Simulation summary

Compound & Symmetry & Case & Theory & Remark & Result & measured \\
\hline
Cr3Te4 & #12 & NSP calculation & PBEsol & - & unit-cell edge length a 13.51 Å; b lattice parameter 3.397 Å; lattice parameter c 6.462 Å; crystallographic density Dx 8.242 g cm⁻³; average nearest-neighbour interatomic distance 2.569 Å & Cr3Te4 (C2/m): a = 13.977, b = 3.93, c = 6.862 Å (synchrotron powder XRD, on the paper's own axes) \\
BiTeCl & - & sheet & PBE & doubtful & IP 5.83 eV & - \\
HfSiO4 & #113 & at a pressure of 5 GPa & PBEsol & - & orientationally averaged effective hole mass (harmonic average) 2.142 mₑ & - \\
ScGa2AlSe6 & #146 & - & PBEsol & - & enthalpy of formation -0.79 eV/atom & - \\